Crystal & Symmetry & System & Functional & Remark & Result & measured \\
\hline
Na2Al2SeS3 & C2 & - & PBEsol & doubtful & m$_{h}$* (harmonic average over directions) 0.699 m₀ & - \\
C$_{8}$H$_{10}$P$_{2}$ & P2$_{1}$/c & under 2 GPa & r²SCAN+D3(BJ)-ATM & doubtful & m$_{h}$* (harmonic average over directions) 2.673 m₀ & - \\
Sn$_{3}$ZrLu$_{4}$O$_{14}$ & R$\bar{3}$m & in the Lu$_{4}$Sn$_{3}$GeO$_{14}$ lattice & r²SCAN & - & m$_{h}$* (harmonic average over directions) 1.110 m₀ & - \\
epsilon-indium sulphide & - & - & BEEF-vdW & - & m$_{h}$* (harmonic average over directions) 0.738 m₀ & - \\
Zn$_{3}$Pb$_{2}$Se$_{5}$ & R3m & under 3 GPa & LDA & - & m$_{h}$* (harmonic average over directions) 0.444 m₀ & - \\
As$_{2}$SO$_{2}$ & C2 & +1.5% (001) biaxial strain & GLLB-SC & - & m$_{h}$* (harmonic average over directions) 1.271 m₀ & - \\
GaY$_{2}$ScN$_{4}$ & Cmmm & in the ScIn$_{2}$GaN$_{4}$ lattice & r²SCAN & - & m$_{h}$* (harmonic average over directions) 0.430 m₀ & - \\
KNaPH & P3m1 & +1.5% uniaxial strain along [11-20] & AM05 & - & m$_{h}$* (harmonic average over directions) 1.026 m₀; strain energy per atom 0.583 meV/atom; stress along the uniaxial loading direction (positive for tension) 0.537 GPa & - \\
BI3 & P63/m & at 8 GPa & r²SCAN & - & m$_{h}$* (harmonic average over directions) 0.529 m₀ & - \\
AlGaP$_{2}$ & P$\bar{4}$m2 & under 2 GPa & SCAN & - & m$_{h}$* (harmonic average over directions) 0.306 m₀ & - \\
ZnAs$_{2}$Te & R3m & +1% biaxial strain parallel to (0001), zero out-of-plane strain & rev-vdW-DF2 & - & m$_{h}$* (harmonic average over directions) 0.244 m₀; strain energy per atom 1.744 meV/atom; mean in-plane stress σ$_{∥}$ (positive = tensile) 1.158 GPa & - \\
n-decane (C$_{10}$H$_{22}$) & - & - & SOGGA & - & m$_{h}$* (harmonic average over directions) 2.417 m₀ & - \\
Sr$_{6}$N$_{2}$BiAs & Fm$\bar{3}$m & in the Sr$_{6}$N$_{2}$BiSb lattice & r²SCAN & - & m$_{h}$* (harmonic average over directions) 0.239 m₀ & - \\
1T-HfSe2 & P-3m1 & - & optB88-vdW & - & m$_{h}$* (harmonic average over directions) 0.266 m₀ & - \\
ZnSn$_{3}$O$_{4}$ & Amm2 & - & r²SCAN & - & m$_{h}$* (harmonic average over directions) 0.699 m₀ & - \\
β-SnSe & Cmcm & -3% biaxial strain in the (001) plane & AK13 & - & m$_{h}$* (harmonic average over directions) 0.145 m₀ & unstrained SnSe (orthorhombic, distorted NaCl, Pnma): hole mass = 0.15 m_e \\
MoMg$_{2}$O$_{4}$ & C2/c & - & PBEsol & doubtful & m$_{h}$* (harmonic average over directions) 3.829 m₀ & - \\
C$_{6}$H$_{2}$Cl$_{2}$O$_{4}$ & P2$_{1}$/c & +2% (001) biaxial strain & r²SCAN & - & m$_{h}$* (harmonic average over directions) 3.301 m₀ & - \\
PdAg$_{2}$F$_{3}$Br & Amm2 & - & rMGGAC & - & m$_{h}$* (harmonic average over directions) 1.745 m₀ & - \\
Mg2GeSiN4 & I-4 & - & PBEsol & doubtful & m$_{h}$* (harmonic average over directions) 1.379 m₀ & - \\
Zr4Fe2Pt2SbAs3 & C2 & -1.5% biaxial strain in the (100) plane & r²SCAN & - & m$_{h}$* (harmonic average over directions) 1.271 m₀; strain energy per atom 7.060 meV/atom; mean in-plane stress σ$_{∥}$ (positive = tensile) -4.077 GPa & - \\
Cd2HgZnS4 & Pm & +3% biaxial strain in the (001) plane & GLLB-SC & - & m$_{h}$* (harmonic average over directions) 0.413 m₀ & - \\
SnSb6Te10 & R-3m & - & r²SCAN+D3(BJ) & - & m$_{h}$* (harmonic average over directions) 0.082 m₀ & - \\
silicon(IV) fluoride (SiF$_{4}$) & C2/c & - & r²SCAN+D3(BJ) & doubtful & m$_{h}$* (harmonic average over directions) 6.794 m₀ & - \\
2H-tungsten(IV) selenide & - & applied [11$\bar{2}$0]–[1$\bar{1}$00] shear of +1.12% & LDA & - & m$_{h}$* (harmonic average over directions) 0.885 m₀ & WSe2 (monolayer, P63/mmc): hole mass = 0.45 m_e (monolayer, temperature dependence of Shubnikov-de Haas oscillation amplitude) \\
C$_{12}$H$_{12}$N$_{2}$Te$_{2}$ & P$\bar{1}$ & - & r²SCAN+D3(BJ) & doubtful: the cell may not be fully relaxed & m$_{h}$* (harmonic average over directions) 1.267 m₀ & - \\
C$_{20}$H$_{28}$I$_{2}$O$_{4}$ & P2$_{1}$/c & - & r²SCAN+D3(BJ) & - & m$_{h}$* (harmonic average over directions) 4.662 m₀; VRH shear modulus G 4.41 GPa; VRH Young's modulus 11.31 GPa; Poisson's ratio ν$_{H}$ in the Hill approximation 0.281 & - \\
TiHfLaKO$_{6}$ & F$\bar{4}$3m & - & TASK & doubtful & m$_{h}$* (harmonic average over directions) 1.352 m₀ & - \\
C$_{26}$H$_{18}$N$_{4}$Ni & Cmc2$_{1}$ & - & LDA & doubtful & m$_{h}$* (harmonic average over directions) 4.680 m₀ & - \\
SnGe$_{2}$Si$_{3}$N$_{8}$ & Pm & - & PBEsol & doubtful & m$_{h}$* (harmonic average over directions) 1.429 m₀ & - \\
C$_{6}$H$_{2}$B$_{2}$Cl$_{2}$O$_{4}$ & P$\bar{1}$ & - & r²SCAN+D3(BJ) & doubtful & m$_{h}$* (harmonic average over directions) 2.038 m₀ & - \\
C$_{4}$Cl$_{3}$CoO$_{4}$Pb & R3 & in the C$_{4}$Cl$_{3}$CoO$_{4}$Ge lattice & rev-vdW-DF2 & doubtful & m$_{h}$* (harmonic average over directions) 4.300 m₀ & - \\